Crystal	Space group	System	measured	Method	Remark	Result
(100)-oriented GaAl$_{4}$PAs$_{4}$ surface	Imm2, #44	4.0 Å thick layer	-	PET-MAD-S 1.6 (machine-learned potential)	-	surface formation energy 0.68 J/m2
rhombohedral lanthanum gallium oxide	-	-	LaGaO3 (Pnma): band gap = 4.4 eV	r2SCAN+SOC	-	calculated maximum gap around the Fermi energy 4.502 eV; calculated energy gap between occupied and unoccupied states 4.502 eV
AuPS$_{2}$	Pm, #6	nanosheet, number of layers: 2	-	r2SCAN+D3(BJ)	doubtful	EA 3.97 eV
Nb3Te2Se4	P1	-	-	vdW-DF3-opt2	-	mean density of states in a window of roughly ±0.4 eV centred on E$_{F}$ 0.773 states/eV per atom
Mo$_{3}$VSe$_{8}$	Pmm2, #25	S substitutional on Se (site 2 of 4), doped with 6.25% sulfur	-	r2SCAN+D3(BJ)	-	mean density of states in a window of roughly ±0.4 eV centred on E$_{F}$ 0.328 states/eV per atom
Ta12Cr	R-3m	(10-11) surface, 4.6 Å film	-	GGA-PBEsol	-	surface formation energy 2.63 J/m2
LaAuIn$_{5}$	P4/mmm, #123	Pb substitutional on In (12-fold site), 1 out of 20	-	SevenNet-l3i5 (machine-learned potential)	-	substitution energy 0.16 eV
(110)-oriented B2 thorium monoselenide surface	-	5.1 Å thick layer	-	r²SCAN	doubtful	mean density of states in a window of roughly ±0.2 eV centred on E$_{F}$ 0.925 states/eV per atom
(100)-oriented Si$_{4}$CGe$_{3}$ surface	I-42m, #121	7.9 Å thick layer	-	r2SCAN+SOC	doubtful: it includes the strain energy of another functional's geometry	surface formation energy 1.53 J/m2
(001)-oriented Np$_{2}$Se$_{5}$ surface	P4$_{2}$/nmc, #137	10.3 Å thick layer	-	GGA-PBEsol	-	surface formation energy 0.50 J/m2
Ti$_{5}$Pd	Cmmm, #65	-	-	r2SCAN+SOC	doubtful: it includes the strain energy of another functional's geometry	formation energy per atom -0.18 eV atom⁻¹
(110)-oriented NiAl$_{5}$ surface	P4/mmm, #123	7.9 Å thick layer	-	HLE17	-	vacuum work function 5.16 eV
Ti3TaMn2	-	(101) film, about 11 Å thick (on the ordered crystal's own axes), with Re for the outermost Mn	-	HSE06	-	calculated band gap 0.00 eV
Mg5Y	-	(101) film, about 13 Å thick ({301} on the underlying tetragonal axes)	-	HSE06	-	mean density of states in a window of roughly ±0.2 eV centred on E$_{F}$ 0.574 states/eV per atom
FePt$_{3}$	P4/mmm, #123	Cr substitutional on Pt (site 2 of 2), 1 out of 24	-	GGA-PBEsol	-	largest local magnetic moment (spin contribution) 3.263 Bohr magnetons
Ba2CuGe2O7	P-421m	(100) surface, 12.7 Å film	-	HSE06	doubtful: two programs disagree under PBEsol	net magnetization 0.08 μB per atom